First-principles data

Formula; Space group; Case; Method; Remark; top zone-centre optical mode [cm-1]; expt.
NaGeSb; P63mc; -; PBEsol; without LO-TO splitting; 221; -
hexagonal molybdenum phosphide; -; under uniaxial strain of +2.4% in the [11̄00] direction; r2SCAN; without LO-TO splitting; 406; unstrained MoP (P-6m2): highest zone-centre phonon 409 cm⁻¹ (single crystal, Raman at room temperature)
LiKMoSe4; I-4; -; PBEsol; without LO-TO splitting; 348; -
Co₄Ni; Immm; -; r2SCAN; without LO-TO splitting; 256; -
selenium; P4₂/mnm; -; HSE06+D3(BJ); "doubtful; without LO-TO splitting"; 384; Se (trigonal selenium, P3121): highest zone-centre phonon 237 cm⁻¹ (single crystal, A1, Raman)
chalcopyrite copper gallium diselenide; -; under 4 GPa pressure; PBEsol; without LO-TO splitting; 264; CuGaSe2 (I-42d) at ambient pressure: highest zone-centre phonon 257 cm⁻¹ (polarised infrared reflectivity)
TlSe-type In₀.₅Ga₀.₅Te; -; under 1 GPa pressure; LDA; without LO-TO splitting; 226; -
PbHg₃TeSe₃; Cm; -; PBEsol; without LO-TO splitting; 179; -
HfNiCuSi₂; I4̄m2; -; SevenNet-0 (machine-learned potential); without LO-TO splitting; 534; -
YIn2ScN4; Pm; -; PET-OMAD-S (machine-learned potential); without LO-TO splitting; 616; -
Pb7Si; R3m; -; PBEsol; without LO-TO splitting; 256; -
Ga₈PAs₆Sb; R3m; -; PET-OMat-S (machine-learned potential); without LO-TO splitting; 340; -
Ag₂Zn₂TeO₆; C2/m; under 4 GPa pressure; MACE-MPA-0+D3(BJ) (machine-learned potential); without LO-TO splitting; 620; -
OsP4; C2221; -; PBEsol; without LO-TO splitting; 536; -
PbMg₄Se₅; Imm2; lattice parameters set to PbCd₄Se₅ values; r2SCAN; without LO-TO splitting; 282; -
AgScSe₂; R3̄m; -; r2SCAN; without LO-TO splitting; 253; -
NbAsS; Immm; -; PBEsol; without LO-TO splitting; 320; -
La₄Cu₃Ge; Pmm2; -; HSE06; without LO-TO splitting; 149; -
LuTaS₄; C2/c; uniaxial ε_[001] = +1.5%, ε_⊥ = 0; HSE06; without LO-TO splitting; 438; -
zincblende cadmium telluride; -; under uniaxial strain of -1.6% in the [110] direction; MACE-MPA-0 (machine-learned potential); without LO-TO splitting; 127; unstrained CdTe (F-43m): highest zone-centre phonon 141 cm⁻¹ (Raman scattering)
MnNiO2; Cmmm; at 12 GPa; PBEsol; without LO-TO splitting; 491; -
CaCuIn2; Cmcm; at 2 GPa; PET-OMat-S (machine-learned potential); without LO-TO splitting; 186; -
Ba₃Ga₄O₉; R3̄m; -; r2SCAN; without LO-TO splitting; 689; -
TiPtNiZn; I4̄m2; under uniaxial strain of -2.25% in the [100] direction; HSE06; without LO-TO splitting; 281; -
Ca₆S₅Se; C2/m; under 2 GPa pressure; r2SCAN; without LO-TO splitting; 285; -
Cs₃SeO₄F; P4̄3m; -; SevenNet-0 (machine-learned potential); without LO-TO splitting; 785; -
TaPt; P4/mmm; -; PET-OMAD-S (machine-learned potential); without LO-TO splitting; 160; -
In₂Ga₂As₃Sb; P3m1; biaxial ε_∥ = +0.5%, (0001) plane; GFN1-xTB (tight binding); without LO-TO splitting; 245; -
ZrIrCoAl; F-43m; -; HSE06; without LO-TO splitting; 279; -
3R-niobium disulfide; -; biaxial ε_∥ = +1%, (0001) plane; HSE06+D3(BJ); without LO-TO splitting; 410; unstrained NbS2 (3-layer polytype, R3m): highest zone-centre phonon 450 cm⁻¹ (Raman spectroscopy)
In₅Ga₂P₅As₂; R3m; -; HSE06; without LO-TO splitting; 371; -
zirconium germanate; I4̄m2; -; rigid-ion Morse (force field); "doubtful: it relaxed to a cell whose proportions differ from the given one's by over 8%; without LO-TO splitting"; 981; ZrGeO4 (I41/a): highest zone-centre phonon 802 cm⁻¹ (powder, Raman spectroscopy)